Pt₃Cu₂Al₁₀ intermetallic (space group C2/m), neutral Al_Pt center (site 1 of 2), 45-atom supercell; r2SCAN meta-GGA; average outward movement of the atoms coordinating the defect site 0.088 Å; maximum host-atom displacement 0.100 Å
GeSe (space group R3̄m), 2D sheet, 2-layer stack; r²SCAN+rVV10; ionization potential (IP) 4.67 eV [experiment: GeSe (orthorhombic layered, Pnma): ionisation energy = 5.48 eV (XPS)]
ScHfIrPd (space group F-43m); DFT (PBEsol); bulk modulus 173 GPa
V5Se4 (space group I4/m); PBEsol+DMFT; maximum PM-phase persistent d-shell moment 0.296 Bohr magnetons; maximum equal-time d-shell moment 1.903 Bohr magnetons
RhCo₃Ni₂ intermetallic (space group P3m1); DFT (PBEsol); bulk modulus 241 GPa
ScAl₄As₃Se₃ (space group Pmm2); DFT (PBEsol); atomic volume 25.0 Å³ per atom
Pb₃Sn₂SSe₄ (space group I4/mmm), (100) facet, thickness t = 4.2 Å; optB88-vdW (remark: doubtful: it includes the strain energy of another functional's geometry); specific surface energy 0.31 J/m2
MgZn₂Al₂ intermetallic (space group I4/mmm), Ag_Zn center, 1/10 substitution; DFT-LDA; electronic DOS in a window of about ±0.4 eV centered on the Fermi energy 0.335 states/eV per atom
Sc2TiNi3 (space group P63/mmc); DFT (PBEsol); electronic DOS in a window of about ±0.4 eV centered on the Fermi energy 0.969 states/eV per atom
neptunium iodide NpI₃ (space group Cmcm), 2D sheet, 2-layer stack; r²SCAN+D3(BJ); energy of cleavage 0.26 J/m2
TiNb₁₀ intermetallic (space group C2/m), (001) facet, thickness t = 6.2 Å; HSE06 hybrid DFT; electronic DOS in a window of about ±0.2 eV centered on the Fermi energy 0.896 states/eV per atom
NbNi2Al (space group P63/mmc), Cd substituting for Al, 1 in 8; r2SCAN meta-GGA (remark: doubtful: the average over energy may be far from the value at the Fermi level itself, and can even change the other way); electronic DOS in a window of about ±0.4 eV centered on the Fermi energy 0.537 states/eV per atom
MnAl₅ intermetallic (space group P6̄2m), (101̄0) facet, thickness t = 16.2 Å; PET-OMat-S (machine-learned potential); specific surface energy 1.19 J/m2
LuVO4 (space group C2/c), Se substituting for V, 1 in 4; HLE17; net spin magnetic moment per cell 1 Bohr magnetons; maximum spin magnetic moment on a single atom 0.269 Bohr magnetons
bismuth indium selenide Bi₃InSe₆ (space group P2₁/m); PET-OMat-S (machine-learned potential); formation energy -0.35 eV/atom
hafnium tin sulfide Hf₃SnS₈ (space group P2/m), 2D sheet, 2-layer stack; HISS; electron band mass 0.32 m0
Ta₂W₄Mo intermetallic (space group R3̄m); SG4; electronic DOS in a window of about ±0.4 eV centered on the Fermi energy 0.411 states/eV per atom
HfVS₂Se₂ (space group C2/m); rVV10; bulk modulus 40 GPa
TiAl8 (space group I4/mmm), (001) surface, 7.8 Å film; PET-MAD-S 1.6 (machine-learned potential); specific surface energy 1.35 J/m2
Hf5RhSb2 (space group I4/mcm), (101) surface, 12.2 Å film; r²SCAN+SOC; vacuum work function 3.76 eV
indium gallium telluride In₂GaTe₃ (space group P3̄m1), neutral V_In center, 24-atom supercell; optB86b-vdW; electronic DOS in a window of about ±0.4 eV centered on the Fermi energy 0.406 states/eV per atom
orthorhombic TlBr; DFT-LDA (remark: doubtful: it includes the strain energy of another functional's geometry); formation energy -0.94 eV/atom [experiment: TlBr (Pm-3m): formation enthalpy = -41.4 kcal/mol (single crystal, 298 K)]
C15 TiCo2 (space group Fd-3m); LAK; electronic DOS in a window of about ±0.4 eV centered on the Fermi energy 1.300 states/eV per atom
Ti₂CuPtAl₄ intermetallic (space group P4/mmm); DFT (PBEsol); atomic volume 14.7 Å³ per atom